Computed values

We ran rev-vdW-DF2 on monoclinic FeCrCl₄ (space group Cm, monoclinic) (-1.2% biaxial strain in the (001) plane) and found that its density of states within about 0.2 eV of the Fermi level is 0.558 states/eV per atom, its spin polarisation near the Fermi level is -52.25 %, its largest spin moment on one atom is 3.584 μB, its energy relative to the unstrained cell is 1.761 meV/atom and its mean in-plane stress, positive in tension is -1.022 GPa.

We ran PBE on monoclinic Al₅Cu₂Ni₂Ir (space group Cm, monoclinic) (+1% biaxial strain in the (001) plane) and found that its density of states within about 0.2 eV of the Fermi level is 0.368 states/eV per atom, its energy relative to the unstrained cell is 2.222 meV/atom and its mean in-plane stress, positive in tension is 2.571 GPa.

We ran LDA (VWN) on tetrataenite (NiFe) and found that its density of states within about 0.2 eV of the Fermi level is 0.699 states/eV per atom, its mean Fermi velocity is 4.224 10⁵ m/s, its spin polarisation near the Fermi level is -21.40 % and its largest spin moment on one atom is 2.472 μB. When Fe0.5Ni0.5 (alloy, Fm-3m) is measured, the ordered moment is 2.54 μB (single crystal, for Fe, 300 K, disordered, neutron scattering).

When rhombohedral VTi₃C₂N₂ (space group R3m, rhombohedral) is calculated with optB86b-vdW, the density of states within about 0.2 eV of the Fermi level is 0.433 states/eV per atom.

We ran PBEsol on orthorhombic ReWTa (space group Amm2, orthorhombic) and found that its density of states within about 0.2 eV of the Fermi level is 0.504 states/eV per atom.

We ran r2SCAN+rVV10 on hexagonal ReMoS₂Se₂ (space group P-6m2, hexagonal) and found that its density of states within about 0.2 eV of the Fermi level is 0.464 states/eV per atom.

When trigonal lanthanum titanium trioxide (space group P3m1, trigonal) (on the lattice of LaLuO3) is calculated with PBE, the density of states within about 0.2 eV of the Fermi level is 0.713 states/eV per atom, the spin polarisation near the Fermi level is 97.97 % and the largest spin moment on one atom is 0.939 μB. Experiment gives LaTiO3 (Pnma) an ordered moment of 0.57 μB (for Ti, at a low temperature, by neutron diffraction, on a powder).

When cubic PtLi₂Sb (space group F-43m, cubic) is calculated with PBEsol, the density of states within about 0.2 eV of the Fermi level is 0.298 states/eV per atom, the mean Fermi velocity is 8.331 10⁵ m/s, the Drude plasma energy (mean over directions) is 6.112 eV and the resistivity times mean free path, ρλ (mean over directions) is 11.54 10⁻¹⁶ Ω m².

We ran r2SCAN+D3(BJ)-ATM+SOC on trigonal NbVN (space group P3m1, trigonal) and found that its density of states within about 0.2 eV of the Fermi level is 0.470 states/eV per atom and its mean Fermi velocity is 4.703 10⁵ m/s.

We ran r2SCAN+rVV10 on SnTiSe2Te2 (space group P3m1) and found that its density of states within about 0.2 eV of the Fermi level is 0.424 states/eV per atom.

When monoclinic NiCo₃C₂ (space group Pm, monoclinic) (+1.2% biaxial strain in the (001) plane) is calculated with SCAN, the density of states within about 0.2 eV of the Fermi level is 0.567 states/eV per atom.

When rhombohedral Y₄Te₂Se (space group R-3m, rhombohedral) is calculated with PBEsol, the density of states within about 0.2 eV of the Fermi level is 0.897 states/eV per atom.